Simulation summary

Compound & Space group & System & experimental value & Functional & Remark & Result \\
\hline
Au5Cu & No. 189 & (10-10) surface plane, thickness t = 12.7 Å & - & DFT (PBEsol) & - & density of states N(E) averaged over approximately EF ± 0.2 eV 0.274 states/eV per atom \\
Sr3Zn3Ga & No. 2 & Cu at the Zn position (Cu(Zn)) (next to 2 Zn), 1-in-12 replacement & - & DFT (PBEsol) & - & substitution energy 0.30 eV \\
MgPb4S4Se & No. 44 & (100) surface plane, thickness t = 6.1 Å & - & mBEEF & - & workfunction 4.31 eV \\
Mg2CdZnS4 & No. 156 & neutral vacancy on the S sublattice (V(S)) (site 4 of 8), 48-atom cell, μi = μi(pure element) & - & r2SCAN meta-GGA & doubtful: it includes the strain energy of another functional's geometry & formation enthalpy 3.54 eV \\
CaCo4Sn6 & No. 121 & (001) surface plane, thickness t = 9.3 Å & - & HSE06 hybrid DFT & - & density of states N(E) averaged over approximately EF ± 0.2 eV 0.278 states/eV per atom \\
Y2InGaAl3N7 & No. 8 & - & - & PET-MAD-S 1.6 (machine-learned potential) & - & isotropic aggregate VS 3.517 km/s; Debye temperature from elastic constants 497.0 K \\
CuAl2-type iron digermanide & - & Re at the Ge position (Re(Ge)), 1-in-16 replacement & - & PBEsol+DMFT & - & largest long-lived d-shell local moment in the paramagnetic state 1.035 Bohr magnetons; largest unscreened (instantaneous) d-shell local moment 1.942 Bohr magnetons \\
YbGa2Al2 & No. 139 & (100) surface plane, thickness t = 6.2 Å & - & rVV10 & - & workfunction 4.37 eV \\
WCrB & Pnma & - & - & HSE06 hybrid DFT & - & density of states N(E) averaged over approximately EF ± 0.4 eV 0.445 states/eV per atom \\
SnGe4S4Te & No. 160 & (11-20) surface plane, thickness t = 7.8 Å & - & HSE06 hybrid DFT & - & theoretical VBM–CBM gap 1.28 eV \\
MnIr3Al2 & No. 164 & - & - & DFT (PBEsol) & without LO-TO splitting & ω_max(Γ) 333 cm-1 \\
LaPdZnGe2 & No. 119 & neutral antisite La on the Pd sublattice (La(Pd)), 25 atoms/cell & - & optPBE-vdW & doubtful: the average over energy may be far from the value at the Fermi level itself, and can even change the other way & density of states N(E) averaged over approximately EF ± 0.4 eV 0.367 states/eV per atom \\
TaNb2N3 & No. 164 & neutral vacancy on the Ta sublattice (V(Ta)), 48 atoms/cell & - & r2SCAN meta-GGA & - & density of states N(E) averaged over approximately EF ± 0.4 eV 0.213 states/eV per atom \\
Ta5WRu4 & No. 123 & (110) surface plane, thickness t = 4.5 Å & - & DFT (PBEsol) & - & workfunction 4.52 eV \\
Sc5Ni2Bi & No. 140 & - & - & r2SCAN meta-GGA & - & density of states N(E) averaged over approximately EF ± 0.4 eV 0.999 states/eV per atom \\
TaWMo2N4 & No. 5 & neutral vacancy on the N sublattice (V(N)) (next to 3 Mo, 1 Ta and 2 W), 24-atom cell, μi = μi(pure element) & - & r2SCAN meta-GGA & - & formation enthalpy 0.90 eV \\
fcc nickel & - & (111) surface plane, thickness t = 12.0 Å & work function = 5.2 eV ((111) face) & r2SCAN meta-GGA & - & workfunction 4.90 eV \\
Mn2FeTaO6 & No. 146 & neutral vacancy on the Mn sublattice (V(Mn)) (site 2 of 2), 40 atoms/cell & - & r2SCAN meta-GGA & - & mean outward relaxation of the nearest neighbours around the defect 0.153 angstrom; maximum change in position of a host atom 0.259 angstrom \\
SnO2 (tin dioxide) & No. 62 & neutral vacancy on the Sn sublattice (V(Sn)) (site 2 of 2), O-rich limit, 48-atom supercell & - & r2SCAN meta-GGA & - & formation enthalpy 6.86 eV \\
Sr2AgPdNi2Au6 & No. 5 & - & - & r2SCAN meta-GGA & doubtful & density of states N(E) averaged over approximately EF ± 0.4 eV 0.427 states/eV per atom; Sr2AgPdAu8–Sr2AgPdNi8 mixing energy (P-6m2 endmembers as reference) -14.04 meV per atom \\
Ca2RhIr3Sn4 & C222 & Pb substituting for Sn (site 2 of 3), 1 in 12 & - & DFT (PBEsol) & - & substitution energy 1.11 eV \\
BaMgBiH & No. 129 & - & - & HSEsol & - & theoretical smallest valence-to-conduction band gap at the same k-point 1.526 eV \\
beta′-molybdenum trioxide & No. 14 & - & MoO3 (orthorhombic alpha-MoO3, Pnma): band gap = 3.2 eV & r²SCAN+rVV10 & - & theoretical widest DOS gap near the Fermi level EF 1.945 eV; theoretical E_gap (HOMO-LUMO) 1.945 eV \\
K2AuI3Br2 & No. 2 & - & - & HSE06 hybrid DFT & doubtful & CBM effective mass 0.13 mₑ \\
Sc10Ga3Sb3 & P-62m & neutral Sc-on-Sb antisite, 32-atom cell, from the pure elements & - & r2SCAN meta-GGA & - & formation enthalpy 3.96 eV \\
Cd3HgO4 & Pmn21 & (110) surface, 9.6 Å film & - & HISS & - & IP 7.20 eV \\
Na2FeGeS4 & No. 82 & neutral Na interstitial (Na(i)), 32 atoms/cell & - & r2SCAN meta-GGA & - & theoretical widest DOS gap near the Fermi level EF 0.245 eV; theoretical E_gap (HOMO-LUMO) 0.000 eV \\
TaRuFeAl & No. 216 & - & - & PET-OMat-S+D3(BJ) (machine-learned potential) & - & Hill shear modulus 134.8 GPa; E_VRH 339.9 GPa; elastic constant C11 420.9 GPa; elastic constant C12 144.9 GPa; elastic constant C44 132.7 GPa; Hill-averaged Poisson ratio 0.261 \\
SnGe5Si2 & Amm2 & As substituting for Si, 1 in 8 & - & r2SCAN meta-GGA & doubtful & substitution energy 0.30 eV \\
CsKSiH6 & F-43m & - & - & HISS+SOC & - & theoretical VBM–CBM gap 3.67 eV \\
Pb2CdS3 & No. 63 & (001) surface plane, thickness t = 11.7 Å & - & r2SCAN meta-GGA & - & surface energy γ 0.16 J m⁻² \\
Y2Ga3Al3 & R-3m & (10-11) surface, 10.4 Å film & - & MS0 & doubtful: it includes the strain energy of another functional's geometry & surface energy γ 1.04 J m⁻² \\